{"compound": "CdLi3", "space_group": "Fm-3m", "method": "r2SCAN", "elastic constant C44 [GPa]": 19.37, "Poisson's ratio (Hill average)": 0.338}
{"compound": "Si7Sn3", "space_group": "R3m", "method": "PET-OMat-S (machine-learned potential)", "elastic constant C44 [GPa]": 37.42, "Poisson's ratio (Hill average)": 0.234, "Vickers hardness (empirical estimate) [GPa]": 6.157, "longitudinal speed of sound in a polycrystal [km/s]": 5.626, "transverse speed of sound in a polycrystal [km/s]": 3.313, "elastic Debye temperature [K]": 375.3}
{"compound": "CuAlTe2", "space_group": "P3m1", "method": "SevenNet-0 (machine-learned potential)", "elastic constant C44 [GPa]": 13.84, "Poisson's ratio (Hill average)": 0.354, "longitudinal speed of sound in a polycrystal [km/s]": 3.679, "transverse speed of sound in a polycrystal [km/s]": 1.747, "elastic Debye temperature [K]": 192.6, "observed": "CuAlTe2 (chalcopyrite, I-42d): Debye temperature = 303 K"}
{"compound": "Al5Ga2N7", "space_group": "R3m", "method": "PET-OMat-S (machine-learned potential)", "elastic constant C44 [GPa]": 102.6, "Poisson's ratio (Hill average)": 0.235, "Vickers hardness (empirical estimate) [GPa]": 17.88, "longitudinal speed of sound in a polycrystal [km/s]": 9.215, "transverse speed of sound in a polycrystal [km/s]": 5.421, "elastic Debye temperature [K]": 805.2}
{"compound": "O6SnSr2Ta", "space_group": "P4/mmm", "method": "MACE-MPA-0 (machine-learned potential)", "elastic constant C44 [GPa]": 55.97, "Poisson's ratio (Hill average)": 0.160, "longitudinal speed of sound in a polycrystal [km/s]": 4.848, "transverse speed of sound in a polycrystal [km/s]": 3.085, "elastic Debye temperature [K]": 418.4}
{"compound": "face-centered cubic Pd", "method": "PBEsol", "elastic constant C44 [GPa]": 76.98, "observed": "C44 = 71.1 GPa (single crystal)"}
{"compound": "Al4AuMn", "space_group": "I422", "method": "SevenNet-0 (machine-learned potential)", "remark": "doubtful: it relaxed to a cell whose proportions differ from the given one's by over 8%", "elastic constant C44 [GPa]": 16.72}
{"compound": "Cd4InSr2Tl", "space_group": "R-3m", "method": "PET-OMAD-S (machine-learned potential)", "elastic constant C44 [GPa]": 7.86, "Poisson's ratio (Hill average)": 0.384, "longitudinal speed of sound in a polycrystal [km/s]": 2.519, "transverse speed of sound in a polycrystal [km/s]": 1.092, "elastic Debye temperature [K]": 124.4}
{"compound": "Al2GaN4Sc", "space_group": "P-42m", "method": "SevenNet-l3i5 (machine-learned potential)", "elastic constant C44 [GPa]": 100.6}
{"compound": "FeTeTi", "space_group": "F-43m", "method": "PBE", "elastic constant C44 [GPa]": 62.67, "Poisson's ratio (Hill average)": 0.282, "longitudinal speed of sound in a polycrystal [km/s]": 5.678, "transverse speed of sound in a polycrystal [km/s]": 3.130, "elastic Debye temperature [K]": 404.3}
{"compound": "C2SiW", "space_group": "R3m", "method": "PET-OMat-S (machine-learned potential)", "elastic constant C44 [GPa]": 66.36, "Poisson's ratio (Hill average)": 0.337, "longitudinal speed of sound in a polycrystal [km/s]": 6.199, "transverse speed of sound in a polycrystal [km/s]": 3.071, "elastic Debye temperature [K]": 452.0}
{"compound": "CoPdNi2", "space_group": "I4/mmm", "method": "SevenNet-0 (machine-learned potential)", "elastic constant C44 [GPa]": 94.26, "Poisson's ratio (Hill average)": 0.374}
{"compound": "Si3Sn", "space_group": "P-4m2", "system": "with the lattice vectors of GeSi3", "method": "PBE", "elastic constant C44 [GPa]": 50.82}
{"compound": "LaS", "space_group": "Fm-3m", "system": "on the lattice of LaSe", "method": "r2SCAN", "elastic constant C44 [GPa]": 25.20, "Poisson's ratio (Hill average)": 0.220, "longitudinal speed of sound in a polycrystal [km/s]": 4.314, "transverse speed of sound in a polycrystal [km/s]": 2.586, "elastic Debye temperature [K]": 279.1, "observed": "unstrained LaS (NaCl type, Fm-3m): Debye temperature = 276 K (calorimetric, from specific heat at helium temperatures)"}
{"compound": "Au", "space_group": "Fm-3m", "method": "rVV10", "elastic constant C44 [GPa]": 23.50, "observed": "C44 = 42.6 GPa (single crystal, 300 K)"}
{"compound": "SiNb2N3", "space_group": "P-3m1", "method": "PET-OMat-S (machine-learned potential)", "elastic constant C44 [GPa]": 149.1, "Poisson's ratio (Hill average)": 0.272, "longitudinal speed of sound in a polycrystal [km/s]": 8.242, "transverse speed of sound in a polycrystal [km/s]": 4.616, "elastic Debye temperature [K]": 710.4}
{"compound": "AuGaAl", "space_group": "F-43m", "method": "PBE", "elastic constant C44 [GPa]": 38.34, "Poisson's ratio (Hill average)": 0.362, "longitudinal speed of sound in a polycrystal [km/s]": 3.843, "transverse speed of sound in a polycrystal [km/s]": 1.786, "elastic Debye temperature [K]": 224.9}
{"compound": "C5HfSi4", "space_group": "I-4m2", "method": "GFN1-xTB (tight binding)", "remark": "doubtful: the cell is unstable against strain in DFT", "elastic constant C44 [GPa]": 29.17, "Poisson's ratio (Hill average)": 0.350, "longitudinal speed of sound in a polycrystal [km/s]": 7.266, "transverse speed of sound in a polycrystal [km/s]": 3.494, "elastic Debye temperature [K]": 507.4}
{"compound": "GeMgN4Pb2", "space_group": "I-4", "method": "PET-MAD-S 1.6 (machine-learned potential)", "elastic constant C44 [GPa]": 43.49, "Poisson's ratio (Hill average)": 0.394, "longitudinal speed of sound in a polycrystal [km/s]": 4.172, "transverse speed of sound in a polycrystal [km/s]": 1.746, "elastic Debye temperature [K]": 237.0}
{"compound": "Co2FeMnNi4", "space_group": "P-4m2", "method": "MACE-MPA-0 (machine-learned potential)", "elastic constant C44 [GPa]": 134.0, "Poisson's ratio (Hill average)": 0.276, "longitudinal speed of sound in a polycrystal [km/s]": 6.099, "transverse speed of sound in a polycrystal [km/s]": 3.394, "elastic Debye temperature [K]": 500.8}
{"compound": "fcc Cu", "method": "vdW-DF-cx", "elastic constant C44 [GPa]": 87.93, "observed": "C44 = 75 GPa (from elastic measurements)"}
{"compound": "Co2CuNi", "space_group": "P3m1", "method": "PET-OMat-S (machine-learned potential)", "elastic constant C44 [GPa]": 61.26, "Poisson's ratio (Hill average)": 0.305, "longitudinal speed of sound in a polycrystal [km/s]": 5.564, "transverse speed of sound in a polycrystal [km/s]": 2.949, "elastic Debye temperature [K]": 440.6}
{"compound": "Mg14NaTa", "space_group": "P-6m2", "method": "MACE-MPA-0 (machine-learned potential)", "elastic constant C44 [GPa]": 17.38}
{"compound": "FeTi", "space_group": "Pm-3m", "method": "PBEsol", "elastic constant C44 [GPa]": 75.88, "Poisson's ratio (Hill average)": 0.293, "longitudinal speed of sound in a polycrystal [km/s]": 7.035, "transverse speed of sound in a polycrystal [km/s]": 3.807, "elastic Debye temperature [K]": 547.2, "observed": "C44 = 74.9 GPa (B2 (CsCl type), ultrasonic resonance and velocity), Debye temperature = 529 K (CsCl type, Mossbauer lattice temperature from 78-295 K slope, bare Fe atom mass assumed, 57Fe Mossbauer recoil-free fraction)"}